crystal & space group & case & observed & theory & remark & result \\
\hline
Ti$_3$SnN(011) & Cmcm, orthorhombic & - & - & r2SCAN & - & surface energy per unit area 1.80 J m-2 \\
La$_2$Rh & R-3m, rhombohedral & - & - & r2SCAN & the magnetic order is undecided & maximum local magnetic moment 0.04 μB; μ_0M_s 0.05 T; spin polarization ratio at the Fermi energy (absolute value) 2 % \\
AgTe$_2$ & Pa-3, cubic & - & - & r2SCAN & - & G 16 GPa; E 42 GPa \\
D023 ZrAl$_3$ & - & - & - & r2SCAN & - & rms group velocity of electrons at the Fermi energy 7.45 10⁵ m/s \\
Ba$_2$PdZn & R3m, rhombohedral & - & - & r2SCAN+rVV10 & - & formation energy per atom -0.43 eV atom⁻¹ \\
Cu$_2$CdSnTe$_2$Se$_2$ & C2, monoclinic & temperature: 300, mass of: Cd, mass: 200.6 & - & Boltzmann equation in r2SCAN+rVV10, with Cd's mass set to 200.6 & - & coherence fraction κ$_C$/(κ$_P$ + κ$_C$) at 300 K from r2SCAN BTE calculations with one element's mass modified 2.23 %; r2SCAN BTE 4ph share of heat-carrying phonon scattering at T = 300 K with mass substitution on one element 17.7 %; mean free path above which phonons carry half of the heat at 300 K (Boltzmann transport equation, r²SCAN, altered mass for one element) 118.9 nm; a-axis lattice thermal conductivity κ$_{lat}$ at 300 K with mass substitution on one element (r2SCAN, phonon BTE) 3.03 W m-1 K-1; b-axis lattice thermal conductivity at 300 K (BTE, r2SCAN) with the atomic mass of one element changed 3.43 W m-1 K-1; κ$_{ph}$ ∥ c (300 K, phonon BTE, DFT-r2SCAN, modified mass for one element) 3.46 W m-1 K-1 \\
BaGa2As2 & P21/c & - & - & HSE06 with spin-orbit coupling & - & calculated VBM–CBM gap 1.67 eV \\
Sc$_2$UO$_6$ & P4$_2$/mnm, tetragonal & - & - & r2SCAN & - & formation energy per atom -3.62 eV atom⁻¹ \\
SrLa$_2$Se$_4$(100) & I-42d, tetragonal & - & - & r2SCAN & - & surface energy per unit area 0.63 J m-2 \\
SrGa$_2$Te$_4$ & Cccm, orthorhombic & - & SrGa2Te4 (I4/mcm): band gap = 0.93 eV (powder, 295 K, diffuse reflectance) & HSE06 & - & calculated VBM–CBM gap 1.18 eV \\
ZnGeAsP & Cc, monoclinic & - & - & r2SCAN & - & volume per atom 21.2 Å3/atom \\
V2AlC MAX phase & P63/mmc & - & resistivity = 26 μΩ cm (295 K) & r2SCAN & - & bulk resistivity at room temperature 18.6 μΩ cm \\